Computed values

SevenNet-0 (machine-learned potential) run on KMgF3 (potassium trifluoromagnesate) (Pm-3m), on the lattice of KMnF3 finished: bulk modulus B = 34 GPa; vs measured: unstrained KMgF3 (cubic perovskite, Pm-3m): bulk modulus = 75 GPa (adiabatic)
SevenNet-0 (machine-learned potential) run on Al2NP (R3m) finished: bulk modulus B = 85 GPa
PET-MAD-S 1.6 (machine-learned potential) run on MoW2Ta2N5 (P3m1) finished: bulk modulus B = 288 GPa
MACE-MPA-0 (machine-learned potential) run on CrSi2 (P6422) finished: bulk modulus B = 206 GPa; vs measured: bulk modulus = 172 GPa (single crystal)
PBE+D3(BJ) run on B4N3P (P-6m2) finished: bulk modulus B = 107 GPa
EAM (force field) run on Cu6WTi (Pmm2) finished: bulk modulus B = 100 GPa
PET-OMat-S (machine-learned potential) run on NiMnFe (I4mm) (remark: not the ground state) finished: bulk modulus B = 101 GPa
PET-OMat-S (machine-learned potential) run on NiMnCoFe (Pmmm) finished: bulk modulus B = 115 GPa
r2SCAN+rVV10 run on rhombohedral boron nitride finished: bulk modulus B = 146 GPa; vs measured: bulk modulus = 33.4 GPa (rhombohedral, energy-dispersive XRD)
DFT (PBEsol) run on c-hafnium(IV) oxide finished: bulk modulus B = 272 GPa; vs measured: HfO2 (PbCl2 type, Pnma): bulk modulus = 340 GPa
MACE-MPA-0 (machine-learned potential) run on Sr2PbSnO6 (Fm-3m) finished: bulk modulus B = 129 GPa
DFT (PBEsol) run on Zn2CdTe3 (P63mc) finished: bulk modulus B = 46 GPa